Task: estimate the PBE result for NaNbO3 in R3m (remark: without LO-TO splitting).
Answer: highest Γ-point phonon frequency 617 1/cm

Q: What does PBE give for cubic lithium antimonide ((111) in-plane biaxial strain of +2.4%, no out-of-plane cell relaxation) (remark: without LO-TO splitting)?
A: The highest Γ-point phonon frequency is 333 1/cm.

Task: estimate the PET-MAD-S 1.6 (machine-learned potential) result for B3 Ru2 in P63/mmc, hexagonal ((0001)-plane biaxial strain: -1%) (remark: without LO-TO splitting).
Answer: highest Γ-point phonon frequency 726 1/cm

Q: What does bond-order (force field) give for zinc-blende gallium arsenide (remark: without LO-TO splitting)?
A: The highest Γ-point phonon frequency is 305 1/cm.
When GaAs (F-43m) is measured, the highest zone-centre phonon is 269 cm⁻¹ (far-infrared ellipsometry).

Q: What does PBEsol give for B1 gallium nitride (remark: without LO-TO splitting)?
A: The highest Γ-point phonon frequency is 242 1/cm.
Experiment gives GaN (F-43m) a highest zone-centre phonon of 552 cm⁻¹.

Q: What does PBEsol give for Mg1 S1 Se2 Zn2 in P3m1, trigonal (in the CdZn2SSe2 lattice) (remark: without LO-TO splitting)?
A: The highest Γ-point phonon frequency is 328 1/cm.

Task: estimate the SevenNet-0 (machine-learned potential) result for O2 Sc2 Se1 in I4/mmm, tetragonal (remark: without LO-TO splitting).
Answer: highest Γ-point phonon frequency 535 1/cm

Task: estimate the PBEsol result for chalcopyrite copper gallium diselenide (remark: without LO-TO splitting).
Answer: highest Γ-point phonon frequency 244 1/cm
When CuGaSe2 (I-42d) is measured, the highest zone-centre phonon is 273 cm⁻¹ (chalcopyrite, single crystal, E mode, Raman).

Task: estimate the SevenNet-0 (machine-learned potential) result for O4 Ru1 Ta1 in Cmmm, orthorhombic (remark: without LO-TO splitting).
Answer: highest Γ-point phonon frequency 680 1/cm

Q: What does AM05 give for antiperovskite Ca3PbO in Pm-3m, cubic (uniaxial ε_[110] = +2%, ε_⊥ = 0) (remark: without LO-TO splitting)?
A: The highest Γ-point phonon frequency is 284 1/cm.

Task: estimate the rVV10 result for S1 Se1 Sn2 in Pmn21, orthorhombic (at 1.5 gigapascals) (remark: without LO-TO splitting).
Answer: highest Γ-point phonon frequency 242 1/cm

Task: estimate the PET-OMAD-S (machine-learned potential) result for Ag1 In1 Mg1 Sn1 in F-43m, cubic (remark: without LO-TO splitting).
Answer: highest Γ-point phonon frequency 161 1/cm

Task: estimate the PET-MAD-S 1.6 (machine-learned potential) result for Zn6AlBi in R-3m (remark: without LO-TO splitting).
Answer: highest Γ-point phonon frequency 227 1/cm

Task: estimate the PET-OMat-S (machine-learned potential) result for Ba2 La1 O6 V1 in I4/m, tetragonal (remark: without LO-TO splitting).
Answer: highest Γ-point phonon frequency 727 1/cm

Q: What does rev-vdW-DF2 give for 3R-molybdenum diselenide ((0001)-plane biaxial strain: -0.75%) (remark: without LO-TO splitting)?
A: The highest Γ-point phonon frequency is 340 1/cm.
In experiments on MoSe2 (bilayer, P63/mmc), the highest zone-centre phonon is 354 cm⁻¹ (few layers, 2 layers, 4 K, near-resonant Raman).

Task: estimate the SevenNet-0 (machine-learned potential) result for Ca2 F6 Mg1 in Immm, orthorhombic (remark: without LO-TO splitting).
Answer: highest Γ-point phonon frequency 383 1/cm

Task: estimate the PET-OMat-S (machine-learned potential) result for Fe1 O6 Ru1 Ti2 in R3, rhombohedral (remark: doubtful: it relaxed to a cell whose proportions differ from the given one's by over 8%; without LO-TO splitting).
Answer: highest Γ-point phonon frequency 633 1/cm

Q: What does SevenNet-l3i5 (machine-learned potential) give for Ge8 S3 Se2 Te3 in C2/m, monoclinic (remark: without LO-TO splitting)?
A: The highest Γ-point phonon frequency is 214 1/cm.

Task: estimate the PET-OMat-S (machine-learned potential) result for Ge1 Ir2 Pd2 Si3 in Pm, monoclinic (remark: without LO-TO splitting).
Answer: highest Γ-point phonon frequency 383 1/cm

Q: What does PBEsol give for double perovskite Ba2ScNbO6 (remark: without LO-TO splitting)?
A: The highest Γ-point phonon frequency is 793 1/cm.

Task: estimate the PBE result for C2 Hf1 Nb1 in P-6m2, hexagonal (remark: without LO-TO splitting).
Answer: highest Γ-point phonon frequency 656 1/cm

Task: estimate the PBEsol result for O4 Sc2 Zn1 in Fd-3m, cubic (remark: without LO-TO splitting).
Answer: highest Γ-point phonon frequency 620 1/cm

Task: estimate the CHGNet 0.3.0 (machine-learned potential) result for Ba2 Fe1 O6 V1 in P4/mmm, tetragonal (remark: without LO-TO splitting).
Answer: highest Γ-point phonon frequency 577 1/cm

Task: estimate the PET-OMat-S (machine-learned potential) result for As1 In2 N1 in R3m, rhombohedral ((0001)-plane biaxial strain: -3%) (remark: without LO-TO splitting).
Answer: highest Γ-point phonon frequency 452 1/cm